crystal  symmetry  case  theory  result  observed
chromium tetraphosphide  C2/c  -  GGA-PBEsol  volume per atom 14.5 Å³ per atom  -
RbSb  P212121  -  r2SCAN0  calculated bandgap energy 1.89 eV  band gap = 0.88 eV
hexagonal cadmium sulphide  -  -  LDA  ε_inf 6.43  electronic permittivity = 5.32
1T-vanadium diselenide  -  -  vdW-DF-cx, Reuss's bound, as under hydrostatic pressure  K_0 38 GPa  bulk modulus = 46.5 GPa (1T trigonal, 300 K, high-pressure powder x-ray diffraction)
Ba4Ga4SnSe12  P-421c  -  r2SCAN0  formation enthalpy -1.49 eV per atom  -
Tl6SI4  P4/mnc  geometry: r2SCAN-rVV10  G₀W₀@HSE06  calculated bandgap energy 2.68 eV  band gap = 2.04 eV
chromium(III) oxychloride  Pmmn  -  PBE+D3  lattice parameter a 3.162 Å; b-axis lattice constant 3.864 Å; cell length c 7.787 Å  a = 3.179 Å (on the paper's own axes)
HgIn2Te4  I-42m  -  MS2  K_0 24 GPa  bulk modulus = 29.9 GPa (defect stannite, single crystal, ultrasonic pulse superposition)
bixbyite-type thulium(III) sulfide  -  -  optB86b-vdW  formation enthalpy -2.17 eV per atom  -
Bi4Ge3O12  I-43d  -  r2SCAN+rVV10  lattice parameter a 10.467 Å  a = 10.513 Å (X-ray diffraction)
iridium(III) sulfide  Pbcn  -  HSE06, corrected for spin-orbit coupling  formation enthalpy -0.57 eV per atom  formation enthalpy = -234 kJ/mol
β-iron(II) selenide  P4/nmm  -  HSEsol  spin magnetic moment of Fe 3.29 μB  -